Calculated properties

Crystal; Space group; System; Functional; Remark; Result; experiment
Bi2PdBa; Cmcm, orthorhombic; -; PET-MAD-S 1.6 (machine-learned potential); -; atomic volume 31.1 Å^3/atom; -
GaZn4Pt2Si; P-6m2, hexagonal; -; HSE06; doubtful: it includes the strain energy of another functional's geometry; E_form -0.50 eV/atom; -
hcp Ar; -; -; rVV10; -; me* 0.54 m0; Ar (solid, Fm-3m): electron mass 0.45 m_e (from Wannier series of CH3I impurity, impurity exciton spectra)
Ga2Ru4MnMg; P4/mmm, tetragonal; pressure: 2.5 GPa; PBEsol; -; net magnetic moment μ 0.25 μB/atom; -
Sc4Te3S4; C2/m, monoclinic; -; r2SCAN; doubtful; mh* (harmonic average over directions) 0.398 m0; -
HfTi2Te6; P-31m; P-31m order with 33% unlike pairs; rev-vdW-DF2; -; E_form -0.75 eV/atom; -
Pd7W; I4/mmm, tetragonal; pressure: 3 GPa; GFN1-xTB (tight binding); -; atomic volume 15.5 Å^3/atom; -
V2C; P-3m1; -; MACE-MPA-0 (machine-learned potential); -; atomic volume 10.9 Å^3/atom; V2C (Pbcn): volume 10.99 Å³/atom (diffraction)
AlGa4InAs6; Pmm2, orthorhombic; -; vdW-DF; -; calculated direct band gap 0.574 eV; -
Al2AgLiSe4; I-4, tetragonal; -; r²SCAN+D3(BJ); -; me* 0.22 m0; -
Y2Se3; P-3m1, trigonal; sheared by +1.5% between the [1-100] and [0001] axes; LDA; doubtful; me* 0.37 m0; -
ZnTe; P63/mmc, hexagonal; -; PBEsol; -; atomic volume 28.1 Å^3/atom; ZnTe (F-43m): volume 28.08 Å³/atom (diffraction)
Pb3S4; Pbam, orthorhombic; -; PBEsol; -; atomic volume 25.3 Å^3/atom; -
RhCdSi2; P4/nmm, tetragonal; lattice fixed to that of ZnRhSi2; LDA; -; density of electronic states g(E) within roughly 0.2 eV on either side of the Fermi level 0.272 states/eV per atom; -
Na3Rb2Br5; C2/m, monoclinic; -0.5% [001] uniaxial strain; PBEsol; -; "mh* (harmonic average over directions) 1.233 m0; E_strained − E_unstrained 0.067 meV atom⁻¹; uniaxial tensile stress (negative in compression) -0.098 GPa"; -
GaBiAg2Se4; P-1, triclinic; chemically ordered, P-1; r2SCAN; -; atomic volume 26.6 Å^3/atom; -